Computed values

r2SCAN gives AgBi2 in I4/mcm a ΔHf of 0.2 eV per atom. r2SCAN gives pyrochlore Y2Cr2O7 a ΔHf of -3.0 eV per atom. r2SCAN gives RbBa2Nb3O10 in Amm2 a ΔHf of -3.0 eV per atom. vdW-DF3-opt2 gives SnSb2Te4 in R-3m a ΔHf of -0.2 eV per atom. Experimentally, it has a formation enthalpy of -143.6 kJ/mol, or -0.2126 eV/atom (powder, 298 K, EMF of concentration cells). PBE0 predicts that β2-Na2ThF6 has a ΔHf of -3.7 eV per atom. r2SCAN gives LiAgF3 in Pnma a ΔHf of -2.0 eV per atom. r²SCAN+D4 gives C2H2NCl2 in C2/m a ΔHf of -0.1 eV per atom. r²SCAN+rVV10 predicts that K2S2O5 in P21/m has a ΔHf of -1.7 eV per atom. In experiments on it, the formation enthalpy is -362.6 kcal/mol (298 K). r²SCAN+rVV10 predicts that SbAs7 in Pm has a ΔHf of 0.0 eV per atom. r²SCAN+rVV10 gives Ac5Pt3 in P63/mcm a ΔHf of -0.9 eV per atom. r2SCAN predicts that BaYbCdSb2 in Cmc21 has a ΔHf of -1.1 eV per atom. r2SCAN predicts that CaGaSiH in P3m1 has a ΔHf of -0.5 eV per atom.